DFT results

Task: estimate the DFT (PBEsol) result for hexagonal ZnS (at a pressure of 2.5 GPa) (remark: without LO-TO splitting).
Answer: maximum zone-center phonon frequency (no LO-TO splitting) 352 cm^-1
In the lab, ZnS (F-43m) at ambient pressure shows a highest zone-centre phonon of 277.5 cm⁻¹ (16 K, Raman scattering).

Q: What does DFT (PBEsol) give for the Co-W compound CoW2 (#225) (remark: without LO-TO splitting)?
A: The maximum zone-center phonon frequency (no LO-TO splitting) is 188 cm^-1.

Q: What does DFT (PBEsol) give for Pb2NH (#166) (remark: without LO-TO splitting)?
A: The maximum zone-center phonon frequency (no LO-TO splitting) is 424 cm^-1.

Task: estimate the DFT (r2SCAN) result for CuAl5 (P2/m) (remark: without LO-TO splitting).
Answer: maximum zone-center phonon frequency (no LO-TO splitting) 360 cm^-1

Q: What does DFT (PBE) give for the Cu-Ru compound CuRu3 (#123) (remark: without LO-TO splitting)?
A: The maximum zone-center phonon frequency (no LO-TO splitting) is 229 cm^-1.

Task: estimate the DFT (r2SCAN) result for β-Sn (remark: without LO-TO splitting).
Answer: maximum zone-center phonon frequency (no LO-TO splitting) 127 cm^-1
In experiments on it, the highest zone-centre phonon is 126.6 cm⁻¹ (β-Sn, Γ5 mode, zero-pressure value of fit to pressure data, Raman spectroscopy).

Task: estimate the DFT (PBEsol) result for MgGeN2 (R3m) (remark: without LO-TO splitting).
Answer: maximum zone-center phonon frequency (no LO-TO splitting) 825 cm^-1

Task: estimate the DFT (PBEsol) result for TiSiO4 (Cmmm) (remark: without LO-TO splitting).
Answer: maximum zone-center phonon frequency (no LO-TO splitting) 854 cm^-1

Q: What does PET-OMat-S (machine-learned potential) give for Pd2GeSi (#123) (remark: without LO-TO splitting)?
A: The maximum zone-center phonon frequency (no LO-TO splitting) is 281 cm^-1.

Task: estimate the PET-OMAD-S (machine-learned potential) result for anatase TiO2 (#141) (at a pressure of 5 GPa) (remark: without LO-TO splitting).
Answer: maximum zone-center phonon frequency (no LO-TO splitting) 632 cm^-1
In experiments on TiO2 (anatase, I41/amd) at ambient pressure, the highest zone-centre phonon is 639 cm⁻¹ (powder, Raman).

Q: What does DFT (PBEsol) give for TaHfC2 (tantalum hafnium carbide) (#164) (remark: without LO-TO splitting)?
A: The maximum zone-center phonon frequency (no LO-TO splitting) is 647 cm^-1.

Q: What does DFT (LDA) give for NiAs-type PtSb (P63/mmc) (remark: without LO-TO splitting)?
A: The maximum zone-center phonon frequency (no LO-TO splitting) is 187 cm^-1.

Q: What does DFT (PBEsol) give for GaScN2 (R3m) (on the lattice of GaAlN2) (remark: without LO-TO splitting)?
A: The maximum zone-center phonon frequency (no LO-TO splitting) is 774 cm^-1.

Task: estimate the DFT (PBEsol) result for laurite (RuS2) (remark: without LO-TO splitting).
Answer: maximum zone-center phonon frequency (no LO-TO splitting) 438 cm^-1

Task: estimate the DFT (PBEsol) result for the Ga-Pt compound Ga3Pt (#223) (remark: without LO-TO splitting).
Answer: maximum zone-center phonon frequency (no LO-TO splitting) 287 cm^-1

Q: What does DFT (PBEsol) give for ZnTe (zinc telluride) (#216) (remark: without LO-TO splitting)?
A: The maximum zone-center phonon frequency (no LO-TO splitting) is 182 cm^-1.
When it is measured, the highest zone-centre phonon is 177 cm⁻¹ (zinc blende, single crystal, 300 K, off-resonance Raman).

Q: What does PET-OMAD-S (machine-learned potential) give for zinc-blende GaAs (at a pressure of 8 GPa) (remark: without LO-TO splitting)?
A: The maximum zone-center phonon frequency (no LO-TO splitting) is 293 cm^-1.
Measurements on GaAs (F-43m) at ambient pressure find a highest zone-centre phonon of 269.1 cm⁻¹ (polycrystal, 295 K, micro-Raman).

Task: estimate the DFT (PBEsol) result for the Y-Cu compound YCu (#221) (remark: without LO-TO splitting).
Answer: maximum zone-center phonon frequency (no LO-TO splitting) 147 cm^-1

Task: estimate the DFT (LDA) result for D022 TiAl3 (remark: without LO-TO splitting).
Answer: maximum zone-center phonon frequency (no LO-TO splitting) 354 cm^-1

Task: estimate the Tersoff (force field) result for zinc-blende SiGe (#216) ((001) plane strained biaxially by -2.4%, remaining dimensions unchanged) (remark: without LO-TO splitting).
Answer: maximum zone-center phonon frequency (no LO-TO splitting) 478 cm^-1
In experiments on Si0.5Ge0.5 (diamond-type random alloy, Fd-3m), the highest zone-centre phonon is 490 cm⁻¹ (film, 300 K, Raman scattering).

Q: What does DFT (PBEsol) give for zinc-blende GaP (remark: without LO-TO splitting)?
A: The maximum zone-center phonon frequency (no LO-TO splitting) is 355 cm^-1.
As measured, it has a highest zone-centre phonon of 367 cm⁻¹ (zinc blende, Raman spectroscopy).

Q: What does DFT (PBEsol) give for the Ta-W-Nb compound TaW2Nb (#47) (remark: without LO-TO splitting)?
A: The maximum zone-center phonon frequency (no LO-TO splitting) is 255 cm^-1.

Task: estimate the DFT (PBE) result for rock-salt RbBr (#225) (at a pressure of 3 GPa) (remark: without LO-TO splitting).
Answer: maximum zone-center phonon frequency (no LO-TO splitting) 111 cm^-1
In the lab, RbBr (Fm-3m) shows a highest zone-centre phonon of 88 cm⁻¹ (film, far-infrared transmission).

Q: What does PET-OMat-S (machine-learned potential) give for hcp Hf (strained +6.75% in shear between [1-100] and [11-20]) (remark: without LO-TO splitting)?
A: The maximum zone-center phonon frequency (no LO-TO splitting) is 94 cm^-1.